## Pb2ZrReO6 (space group C2/m, monoclinic)
a learned potential, on a structure that the potential relaxed and DFT didn't results
mean atomic volume of the structure optimised with a machine-learned potential and not with DFT: 13.26 Å3/atom
energy of formation ΔEf from a machine-learned interatomic potential at the geometry optimized with that potential rather than DFT: -1.983 eV per atom
ΔE_MLIP vs. competing phases (MLIP-relaxed, not DFT-relaxed): 87 meV/atom

## double perovskite La2MgRhO6
DFT (PBE) results
volume: 12.6 Å3/atom
lab value: volume = 12.37 Å³/atom (diffraction)